Calculated properties

1. Ba2V2Se2OF2 (I4/mmm), under uniaxial strain of +1.5% in the [100] direction: AM05 (remark: not the ground state; doubtful) volume 18.2 Å³ per atom
2. CaAg2SiSe4 (I222): optB86b-vdW volume 24.0 Å³ per atom
3. delta-TiN: r²SCAN volume 9.5 Å³ per atom [expt.: volume 9.49 Å³/atom (diffraction)]
4. Sr2GeO4 (Ama2): r2SCAN+D3(BJ)-ATM volume 15.3 Å³ per atom